Zn$_{2}$SiO$_{4}$-II was studied in MS0 (remark: doubtful: it includes the strain energy of another functional's geometry), where its formation energy equals -2.12 eV/atom. As measured, Zn2SiO4 (willemite, R-3) has a formation enthalpy of -1584 kJ/mol (298 K). PtAg$_{3}$ in Pm$\bar{3}$m, #221 was studied in PBEsol, where its formation energy equals 0.01 eV/atom. BiSbO$_{2}$Se in Cmmm, #65 was studied in PBEsol, where its formation energy equals -0.99 eV/atom. PdIn in C2/m, #12 was studied in LDA (remark: doubtful: it includes the strain energy of another functional's geometry), where its formation energy equals -0.53 eV/atom. Experiment gives PdIn (Pm-3m) a formation enthalpy of -122.8 kJ/mol (powder, 320 K, liquid-tin solution calorimetry).